Compound  Symmetry  System  Method  Calculated band gap [eV]  experiment
tetragonal Ge2 Pb1 Pt3 Ti3  I-4m2  -  LDA (VWN)  0.8  -
monoclinic Cu2 Mn1 Se1 Sn1 Te3  Cm  at the lattice parameters of MgCu2SnTe3Se  PBEsol  0.0  -
rhombohedral magnesium mercury sulfide (MgHgS2)  R3m  -  r2SCAN  1.1  -
trigonal strontium bismuth sulfide (SrBi2S6)  P-31m  [1-100] axis strained uniaxially by +1%  optB86b-vdW  0.0  -
cubic radium scandium bismuth oxide (Ra2ScBiO6)  Fm-3m  -  LDA  1.7  -
cubic Mg-Rh-Ni-In compound MgRhNiIn  F-43m  -  rVV10  0.0  -
tetragonal beryllium cadmium zinc sulfide (BeCdZn2S4)  I-42m  -  HSE06  3.4  -
rhombohedral As2 Ga5 P3  R3m  -  HSE06  2.1  GaAs0.4P0.6 (alloy, F-43m): band gap = 2.1 eV (300 K)
orthorhombic B1 Ga2 N2 P1  Imm2  [001] axis strained uniaxially by +1%  PBEsol  1.1  -
PbGe3  Cmcm  -  r2SCAN  0.0  -
Mg3Zn2S2SeTe2  Cm  -  HSE06  2.3  -
tetragonal Ba-Au-Zn-Ga compound BaAuZn2Ga  I4mm  -  HSE06  0.0  -